When In3GaAlAs5 (R3m) is calculated with r2SCAN+rVV10, the theoretical minimum direct band gap is 0.272 eV.

We ran DD-r2SCANH on zinc-blende BeS (F-43m) (-3% biaxial strain in the (001) plane) and found that its theoretical minimum direct band gap is 7.345 eV.

When InGaN2 (Pmc2_1) is calculated with HSEsol, the theoretical minimum direct band gap is 1.565 eV. In the lab, In0.5Ga0.5N (alloy, wurtzite, P63mc) shows a band gap of 1.75 eV (film, 295 K, optical absorption).

When InAl5As3Bi3 (P3m1) (at the lattice parameters of InAl5As3Sb3) is calculated with revM11, the theoretical minimum direct band gap is 4.457 eV.

We ran HISS+SOC on Cd4BeTe5 (R3m) (uniaxial strain ∥ [0001]: -1%) and found that its theoretical minimum direct band gap is 1.804 eV.

We ran TASK on ZnSiN2 (R3m) (at 10 GPa) and found that its theoretical minimum direct band gap is 2.093 eV.

We ran SCAN0 on GaAl5P3Bi3 (Pmm2) (remark: doubtful) and found that its theoretical minimum direct band gap is 0.807 eV.

When Cs2AuAs (Cmcm) (-1.5% (001) biaxial strain) is calculated with AM05, the theoretical minimum direct band gap is 0.974 eV.

When MgAlGaSnAs4 (I-4) (at 3 GPa) is calculated with HISS, the theoretical minimum direct band gap is 2.262 eV.

We ran rSCAN on Sc3AlN4 (Pm-3m) (+1.5% (001) biaxial strain) and found that its theoretical minimum direct band gap is 0.747 eV.

We ran HSE06 hybrid DFT on Li2GeF6 (P-31m) and found that its theoretical minimum direct band gap is 8.847 eV.

We ran HSE06 hybrid DFT on GeSi3 (P-4m2) (+3% shear strain between [100] and [001]) and found that its theoretical minimum direct band gap is 1.125 eV.

When Ba2LuPO6 (Fm-3m) (+1.6% (001) biaxial strain) is calculated with HSE06 hybrid DFT, the theoretical minimum direct band gap is 6.109 eV, the E_strain is 6.127 meV per atom and the direction-averaged in-plane stress σip (positive for tension) is 4.752 GPa.

We ran GW (G₀W₀@HSE06) on SiC (P3m1) (+3% biaxial strain in the (11-20) plane, other dimensions held) and found that its theoretical minimum direct band gap is 4.098 eV. As measured, unstrained SiC (3C, F-43m) has a smallest direct gap of 6.0 eV (298 K).

We ran DFT (PBEsol) on Sr2SnO4 (Cmce) (at 2.5 GPa) and found that its theoretical minimum direct band gap is 3.323 eV. As measured, Sr2SnO4 (Cmce) at ambient pressure has an optical gap of 4.6 eV (roughly, at an unstated temperature, by optical absorption).

When ZnAlNO (Pca2_1) is calculated with DD-r2SCANH, the theoretical minimum direct band gap is 4.645 eV.

We ran optB88-vdW on thortveitite-type Sc2Si2O7 (-2.4% (001) biaxial strain) and found that its theoretical minimum direct band gap is 4.604 eV.

We ran PBEsol+D3(BJ) on HgBr (I4/mmm) and found that its theoretical minimum direct band gap is 2.388 eV.

When SnPbCd2SeTe3 (Pm) is calculated with HSE06 hybrid DFT, the theoretical minimum direct band gap is 1.228 eV.

We ran DFT-LDA on InGa2TeSe2 (P3m1) (+3.6% (0001) biaxial strain) (remark: doubtful: the k-points may have missed a band edge, or a crossing of bands) and found that its theoretical minimum direct band gap is 0.351 eV.

We ran HISS+SOC on BaSrH3Cl (C2/m) and found that its theoretical minimum direct band gap is 3.395 eV.

We ran GW (G₀W₀@HSE06) on NaGeSb (P6_3mc) and found that its theoretical minimum direct band gap is 1.171 eV.

When TlCdSbCl6 (P312) is calculated with r2SCAN meta-GGA, the theoretical minimum direct band gap is 3.435 eV.

We ran r2SCANh on zinc-blende AlP (F-43m) (+0.5% (110) biaxial strain) and found that its theoretical minimum direct band gap is 4.393 eV, its E_strain is 0.562 meV per atom and its direction-averaged in-plane stress σip (positive for tension) is 0.962 GPa. In the lab, unstrained AlP (zincblende, F-43m) shows a smallest direct gap of 3.62 eV (298 K).

We ran AM05 on rhombohedral KNbO3 (+2.4% biaxial strain in (11-20), no Poisson relaxation) and found that its theoretical minimum direct band gap is 3.180 eV.

When Na2AsF5 (I4mm) is calculated with HSE06 hybrid DFT, the theoretical minimum direct band gap is 6.807 eV.

We ran r2SCAN+D3(BJ) on alpha-quartz GeO2 (P3_121) (+1.5% (0001) biaxial strain) and found that its theoretical minimum direct band gap is 4.275 eV. As measured, unstrained GeO2 (hexagonal, quartz type, P3121) has a band gap of 6.6 eV.

When SnSiO3 (R-3) is calculated with DD-r2SCANH, the theoretical minimum direct band gap is 4.853 eV.

When MgZn3Te4 (P-43m) (+1.5% (110) biaxial strain) is calculated with rSCAN, the theoretical minimum direct band gap is 1.656 eV. As measured, unstrained MgZn3Te4 (alloy, F-43m) has a band gap of 2.4 eV (UV-vis-NIR transmittance).

When Pb2Cd2S3Te (Pm) (+3% uniaxial strain along [010]) is calculated with HISS, the theoretical minimum direct band gap is 2.471 eV, the E_strain is 3.141 meV per atom and the tension-positive uniaxial stress is 1.097 GPa.

When Ge3P4 (P-43m) is calculated with HSE06 hybrid DFT, the theoretical minimum direct band gap is 0.852 eV.

When MgTiIr2 (Fm-3m) is calculated with DFT (PBEsol) (remark: doubtful: the gap is so narrow that the bands may be crossed or inverted), the theoretical minimum direct band gap is 0.044 eV.